{"compound": "Pb7 Se5 Te2", "space_group": "No. 166", "method": "r²SCAN", "lowest ω_opt(Γ) (< 0 if imaginary) [cm-1]": 11.66}
{"compound": "orthorhombic OsB₂", "space_group": "No. 59", "system": "external pressure of 6 GPa", "method": "PET-OMat-S (machine-learned potential)", "volume per atom [Å3/atom]": 9.1, "experiment": "OsB2 (Pmmn) at ambient pressure: volume = 9.14 Å³/atom (diffraction)"}
{"compound": "CsRb2KS2", "space_group": "P-4m2", "system": "+3.6% uniaxial strain along [100], other dimensions held", "method": "HSE", "calculated lowest direct bandgap [eV]": 2.839}
{"compound": "Ag1 In1 Ni1", "space_group": "No. 216", "method": "r²SCAN", "density of states N(E) averaged over approximately EF ± 0.2 eV [states/eV per atom]": 0.508, "Fermi-surface average of vF [10⁵ m/s]": 7.627, "isotropically averaged Drude plasma energy [eV]": 6.951, "orientationally averaged ρλ figure of merit [10⁻¹⁶ Ω m²]": 8.533}
{"compound": "α-V2O5", "space_group": "Pmmn", "system": "-1.5% biaxial strain in the (100) plane", "method": "r²SCAN", "static εr": 17.6, "experiment": "unstrained V2O5 (Pmmn): static permittivity = 13.8"}
{"compound": "YAl2GaN4", "space_group": "Pm", "method": "HSE", "remark": "without LO-TO splitting", "highest Γ-point phonon frequency [cm-1]": 762}
{"compound": "ordered In₀.₇₅Ga₀.₂₅P", "space_group": "No. 115", "method": "vdW-DF2", "volume per atom [Å3/atom]": 26.9}
{"compound": "O2 Rb1 Sc1", "space_group": "No. 194", "system": "external pressure of 4.5 GPa", "method": "GW (G₀W₀@r2SCAN)", "calculated lowest direct bandgap [eV]": 6.142}
{"compound": "Ag3 Ca1 Ga2", "space_group": "No. 65", "method": "r2SCAN+SOC", "density of states N(E) averaged over approximately EF ± 0.4 eV [states/eV per atom]": 0.335}
{"compound": "Cs4Pt2S2TeSe", "space_group": "Cm", "system": "at 8 GPa", "method": "GGA-PBEsol", "remark": "doubtful", "average electronic part of the relative permittivity": 7.615, "static refractive index n(0) averaged over directions": 2.760}
{"compound": "BaAu2O2", "space_group": "I41/amd", "method": "r2SCAN+D3(BJ)-ATM", "harmonic average of the effective mass of holes over crystal directions [m0]": 0.447}
{"compound": "Cd3Zn2S5", "space_group": "R3m", "method": "HSE", "calculated band gap [eV]": 2.32}